First-principles data

Measurements on FeO(OH) (Pnma) find an ordered moment of 3.8 μB (powder, for Fe, quoted from Bocquet and Kennedy) and a saturation magnetisation of 0.0025 T (goethite, weak parasitic ferromagnetism, approximate). At the r2SCAN+U level, goethite (FeO(OH)) in Pnma shows a largest atomic moment of 3.92 μB, a magnetisation of 0.00 T and a lead of parallel spins over the best other order of -160 meV per magnetic atom.
According to r2SCAN+rVV10, LiMo$_{3}$Se$_{3}$ in Imma has a density of 6.18 g/cm³, a cohesive energy of 4.64 eV/atom and a states at Fermi level of 0.07 per eV per atom.